| formula | symmetry | system | observed | method | result |
|---|---|---|---|---|---|
| Al7 As6 P1 | #160 | - | - | r²SCAN | lattice constant a 3.993 Å; lattice constant c 68.46 Å; density 3.527 g/cm³; mean distance to the nearest neighbour 2.437 Å |
| Al1 Cu1 Ti2 | #47 | at 4 GPa | - | r²SCAN | lattice constant a 2.839 Å; lattice constant b 3.910 Å; lattice constant c 10.50 Å; density 5.308 g/cm³; mean distance to the nearest neighbour 2.561 Å; shortest distance from Ti to its first shell of neighbours 2.487 Å |
| In1 Pd5 Sc4 | #123 | - | - | r²SCAN | lattice constant a 3.282 Å; lattice constant c 16.53 Å; density 7.711 g/cm³; mean distance to the nearest neighbour 2.836 Å |
| Ag1 Au8 | #139 | - | - | r²SCAN | lattice constant a 8.759 Å; lattice constant c 4.113 Å; density 17.72 g/cm³; mean distance to the nearest neighbour 2.909 Å |
| As1 B4 P1 Sb2 | #38 | - | - | r²SCAN | lattice constant a 3.498 Å; lattice constant b 6.996 Å; lattice constant c 9.983 Å; density 5.338 g/cm³; mean distance to the nearest neighbour 2.088 Å |
| Nb3 Ta5 | #123 | - | - | r²SCAN | lattice constant a 3.305 Å; lattice constant c 13.23 Å; density 13.60 g/cm³; mean distance to the nearest neighbour 2.858 Å |
| C$_4$H$_6$N$_2$O$_4$ | #2 | at 1 GPa | C4H6N2O4 (P-1): a = 5.503, b = 7.058, c = 8.272 Å (single crystal, 150 K, single-crystal X-ray diffraction, on the paper's own axes) | r²SCAN+D3(BJ) | lattice constant a 5.344 Å; lattice constant b 6.946 Å; lattice constant c 7.979 Å; density 1.833 g/cm³; mean distance to the nearest neighbour 1.130 Å; shortest distance from C to its first shell of neighbours 1.083 Å |
| In1 O6 V2 | #12 | +2.25% biaxial strain in the (001) plane | - | r²SCAN | lattice constant a 9.651 Å; lattice constant b 3.645 Å; lattice constant c 6.680 Å; density 4.934 g/cm³; mean distance to the nearest neighbour 1.827 Å; shortest distance from In to its first shell of neighbours 2.148 Å |